First-principles data

## ordered Ta₅Ge₁.₅Si₁.₅ [Fmm2, orthorhombic]
DFT (r2SCAN) results
density of states within about 0.4 eV of the Fermi level: 0.343 states/eV per atom

## ordered Ga₀.₅Al₀.₅N [Pm, monoclinic], -2.4% biaxial strain in the (010) plane
DFT (PBEsol) results
volume: 11 Å³ per atom

## Pt [Fm-3m]
DFT-LDA results
elastic constant C44: 84.45 GPa
Poisson's ratio (Hill average): 0.393
longitudinal speed of sound in a polycrystal: 4.294 km/s
transverse speed of sound in a polycrystal: 1.806 km/s
elastic Debye temperature: 247.4 K
experiment: C44 = 73.4 GPa (single crystal, 300 K, inelastic X-ray scattering), Poisson's ratio = 0.38 (293 K), longitudinal speed of sound = 3.96 km/s (polycrystal, 293 K), transverse speed of sound = 1730 m/s (293 K), Debye temperature = 240 K (calorimetric, low-temperature limit)

## SrCaNb₂O₆ [I4̄2m, tetragonal]
SevenNet-0 (machine-learned potential) results
volume: 13 Å³ per atom

## ordered Ge₀.₂₅Si₀.₇₅O₂ [Immm, orthorhombic], +0.75% biaxial strain in the (001) plane
HSE06@PBE results
computed band gap: 5.7 eV

## ordered Ge₁.₅Si₁.₅N₄ [R3, rhombohedral]
DFT (PBE) results
shear modulus (Hill average): 122.1 GPa
Young's modulus (Hill average): 308.6 GPa
elastic constant C11: 410.6 GPa
elastic constant C12: 133.5 GPa
elastic constant C13: 104.9 GPa

## Mn₆AuGaC₂ [P4/mmm, tetragonal]
DFT (PBE) results
formation energy: -0.1 eV per atom

## MoWO₅ [I4mm, tetragonal], on the lattice of HfWO5
DFT (PBEsol) results
mean distance to the nearest neighbour: 1.916 Å
mean distance from the Mo site to its 5 nearest neighbours: 1.938 Å

## KLiH₂S₂ [P4̄m2, tetragonal]
DFT (PBEsol) results
electron effective mass: 0.48 electron masses

## B1 ZrN, +2% uniaxial strain along [111]
PET-OMat-S (machine-learned potential) results
remark: without LO-TO splitting
highest zone-center phonon: 458 cm⁻¹

## Ta₃W₂Pt₅ [P4/mmm, tetragonal]
MACE-MPA-0 (machine-learned potential) results
volume: 16 Å³ per atom

## YSc₂Ga₂N₅ [Imm2, orthorhombic], +1.6% uniaxial strain along [001]
DFT (r2SCAN) results
volume: 12 Å³ per atom